Simulation summary

blue gold (AuIn2), uniaxial strain ε = +1.6% along [111] by r2SCAN+SOC => volume per atom 23.5 Å3/atom [experiment: unstrained AuIn2 (Fm-3m): volume = 22.91 Å³/atom (diffraction)]
NaNdSe2 in R-3m by PBEsol+U => calculated Eg 1.63 eV
La1 Pd1 Si1 in P-6m2, uniaxial strain ε = +2.4% along [1-100] by LAK => volume per atom 23.5 Å3/atom
TaNb in Cmmm by DFT (PBEsol) => calculated Eg 0.00 eV
Ge1 Li1 Rh2 in Immm by TM => volume per atom 12.5 Å3/atom
NaIn2GaCl4 in P2/m by DFT (PBEsol) (remark: doubtful) => relative permittivity εr (electronic contribution, averaged over directions) 5.308, static refractive index n(0) averaged over directions 2.304
Pt1 S1 Se1 in P2/m by DFT-LDA => near-Fermi-level density of states (DOS, window half-width ≈ 0.4 eV) 0.161 states/eV per atom
Ca3 O8 Sn2 Sr1 in Pm by MACE-MPA-0 (machine-learned potential) => lowest zone-center optical phonon frequency (negative if imaginary) 94.06 cm-1
Al3 B1 Ga1 P5 in R3m, -1% (0001) biaxial strain by r2SCAN meta-GGA (remark: without LO-TO splitting) => highest optical phonon frequency at Γ 725 cm-1
Al1 O6 Sr2 V1 in Fm-3m by DFT-LDA => elastic stiffness constant C44 148.8 GPa, Poisson's ratio (Voigt–Reuss–Hill average) 0.229, polycrystalline longitudinal sound velocity 8.261 km/s, transverse acoustic velocity vT in polycrystalline form 4.901 km/s, θD from elastic constants 735.6 K
Ca1 Ge1 H1 In1 in P3m1 by HISS => calculated Eg 1.07 eV
Mg2V2O7 (magnesium pyrovanadate) in C2/m, -1.5% biaxial (100) strain at constant perpendicular cell length by DFT (PBEsol) => lowest zone-center optical phonon frequency (negative if imaginary) 67.33 cm-1, relative permittivity εr (electronic contribution, averaged over directions) 4.449, static refractive index n(0) averaged over directions 2.109
Au1 Cs2 Cu1 O4 in Amm2 by r2SCAN meta-GGA => calculated minimum vertical band gap 1.421 eV
CsRb2InBr3Cl in Pm, +1.6% biaxial strain in the (001) plane by DFT (PBEsol) (remark: without LO-TO splitting) => highest optical phonon frequency at Γ 131 cm-1
Ag4 In1 Te8 Y3 in C2/m by MACE-MPA-0 (machine-learned potential) (remark: doubtful) => compression modulus 29 GPa
ordered Mg0.25Cd0.75Te in I-42m by PET-OMAD-S (machine-learned potential) => volume per atom 34.0 Å3/atom